Computed values

compound & space group & case & functional & remark & result & measured \\
\hline
Ca3NdMn4O12 & Pm & - & PBE+U & - & unit-cell parameter a 5.357 Å; lattice parameter b 7.685 Å; cell parameter along the c axis 5.431 Å; lattice angle β of the conventional cell 90.00 deg & - \\
ordered MoS$_{0.5}$Se$_{1.5}$ & P-3m1 & +0.8% biaxial strain parallel to (0001) & PBE+D3(BJ) & - & unit-cell parameter a 3.270 Å; cell parameter along the c axis 25.07 Å; density ρ 6.593 g cm⁻³; mean nearest-neighbor separation 2.492 Å; minimum distance from Mo to its nearest neighbors 2.419 Å; maximum distance from Mo to its first-shell neighbors 2.534 Å & - \\
CoZnOS & P3m1 & +2.4% biaxial strain parallel to (0001) & DFT-PBEsol & - & unit-cell parameter a 3.521 Å; cell parameter along the c axis 5.606 Å; density ρ 4.754 g cm⁻³; mean nearest-neighbor separation 2.055 Å; minimum distance from S to its nearest neighbors 2.237 Å; maximum distance from S to its first-shell neighbors 2.255 Å & - \\
NbReS$_2$Te$_2$ & P-6m2 & under 3 GPa & PBE+D3(BJ) & - & unit-cell parameter a 3.327 Å; cell parameter along the c axis 12.49 Å; density ρ 8.304 g cm⁻³; mean nearest-neighbor separation 2.584 Å; minimum distance from Re to its nearest neighbors 2.400 Å; maximum distance from Re to its first-shell neighbors 2.400 Å & - \\
GdCoNi8Si2 & I4_1/amd, no. 141 & - & PBE+U & - & unit-cell parameter a 9.770 Å; cell parameter along the c axis 6.163 Å & - \\
Pb$_2$NiGe$_2$O$_7$ & P2$_1$2$_1$2 & - & PBE+U & - & unit-cell parameter a 8.209 Å; lattice parameter b 8.509 Å; cell parameter along the c axis 5.445 Å & - \\
BaTaO$_3$ & Pm-3m & - & DFT-PBEsol & - & unit-cell parameter a 4.083 Å; density ρ 8.937 g cm⁻³; mean nearest-neighbor separation 2.211 Å; minimum distance from Ta to its nearest neighbors 2.041 Å; maximum distance from Ta to its first-shell neighbors 2.041 Å & - \\
Pd$_2$RuNiGe$_2$ & P-6m2 & under 7.5 GPa & DFT-PBEsol & - & unit-cell parameter a 4.137 Å; cell parameter along the c axis 5.343 Å; density ρ 10.86 g cm⁻³; mean nearest-neighbor separation 2.461 Å; minimum distance from Ni to its nearest neighbors 2.389 Å; maximum distance from Ni to its first-shell neighbors 2.721 Å & - \\
L12 Fe$_3$Pd & Pm-3m & ISPIN = 1 & DFT-PBE & - & unit-cell parameter a 3.584 Å; density ρ 9.882 g cm⁻³; mean nearest-neighbor separation 2.534 Å & Fe3Pd (Pm-3m): a = 3.818 Å (diffraction) \\
CdTeMoO6 & P-421m & -1.5% biaxial strain in the (001) plane & rev-vdW-DF2 & - & unit-cell parameter a 5.221 Å; cell parameter along the c axis 9.158 Å; density ρ 5.746 g cm⁻³; mean nearest-neighbor separation 1.878 Å; minimum distance from Mo to its nearest neighbors 1.731 Å; maximum distance from Mo to its first-shell neighbors 1.860 Å & unstrained CdTeMoO6 (tetragonal, P-421m): a = 5.284 Å, density = 5.682 g/cm³ (X-ray density from lattice parameters) \\
Lu$_3$Mn$_2$C$_6$ & P6$_3$/m & - & DFT-PBE & - & unit-cell parameter a 7.995 Å; cell parameter along the c axis 4.842 Å & - \\
L10 FePt & P4/mmm & -1% biaxial strain in the (001) plane & DFT (LDA) & - & unit-cell parameter a 2.633 Å; cell parameter along the c axis 3.728 Å; density ρ 16.12 g cm⁻³; mean nearest-neighbor separation 2.633 Å; minimum distance from Fe to its nearest neighbors 2.633 Å; maximum distance from Fe to its first-shell neighbors 2.635 Å & unstrained FePt (ordered FePt, P4/mmm): a = 2.719, c = 3.722 Å (small tetragonal cell); unstrained FePt (tetraferroplatinum, tetragonal, P4/mmm): density = 15.16 g/cm³ \\
HfZr2O6 & Immm & - & DFT (LDA) & - & unit-cell parameter a 3.548 Å; lattice parameter b 5.018 Å; cell parameter along the c axis 10.64 Å; density ρ 8.009 g cm⁻³; mean nearest-neighbor separation 2.165 Å & - \\
FePd3Cu3Al & P-4m2 & +1.6% biaxial strain in the (001) plane & DFT-PBEsol & - & unit-cell parameter a 3.754 Å; cell parameter along the c axis 7.444 Å; density ρ 9.385 g cm⁻³; mean nearest-neighbor separation 2.615 Å; minimum distance from Fe to its nearest neighbors 2.654 Å; maximum distance from Fe to its first-shell neighbors 2.698 Å & - \\
Au$_5$Sn & R32 & +1.5% biaxial strain parallel to (0001) & DFT-r2SCAN & doubtful: the k-mesh, or the interpolation on it, may be too coarse & unit-cell parameter a 5.194 Å; cell parameter along the c axis 14.34 Å; density ρ 16.41 g cm⁻³; mean nearest-neighbor separation 2.929 Å; minimum distance from Sn to its nearest neighbors 2.960 Å; maximum distance from Sn to its first-shell neighbors 2.999 Å & unstrained Au5Sn (ζ', hcp, R32): density = 17.08 g/cm³; unstrained Au5Sn (R32): a = 5.092, c = 14.333 Å (diffraction) \\
Y$_2$Cl$_3$ & C2/m & +3.6% biaxial strain parallel to (001) & DFT-PBE & doubtful & unit-cell parameter a 16.26 Å; cell parameter along the c axis 10.30 Å & Y2Cl3 (C2/m): a = 15.144, b = 3.825, c = 10.077 Å (powder, Guinier X-ray diffraction, on the paper's own axes) \\